First-principles data

the RPA on the volume (on PBEsol's orbitals) gives Cs2AlHF4 in P4/mmm a volume by the RPA of 20.70 Å³ per atom.
the RPA on the volume (on PBEsol's orbitals) gives CsIBr in I4/mmm, no. 139 a volume by the RPA of 48.23 Å³ per atom.
the RPA on the volume (on PBEsol's orbitals) gives GaAgI<sub>4</sub> in I-4, no. 82 a volume by the RPA of 38.56 Å³ per atom.
the RPA on the volume (on PBEsol's orbitals) predicts that Al<sub>2</sub>ZnNa<sub>2</sub>O<sub>5</sub> in C2/m, no. 12 has a volume by the RPA of 9.61 Å³ per atom.
the RPA on the volume (on PBEsol's orbitals) gives AgCs<sub>2</sub>FrAt<sub>4</sub> in Cm, no. 8 a volume by the RPA of 48.57 Å³ per atom.
the RPA on the volume (on PBEsol's orbitals) gives lithium metaborate (LiBO<sub>2</sub>) in I-42d, no. 122 a volume by the RPA of 7.15 Å³ per atom. When LiBO2 (P21/c) is measured, the volume is 9.26 Å³/atom (diffraction).
the RPA on the volume (on PBEsol's orbitals) predicts that K2BaTe2 in P-3m1 has a volume by the RPA of 42.98 Å³ per atom.
the RPA on the volume (on PBEsol's orbitals) gives Li<sub>2</sub>CaC<sub>2</sub>O<sub>6</sub> in R-3, no. 148 a volume by the RPA of 10.80 Å³ per atom.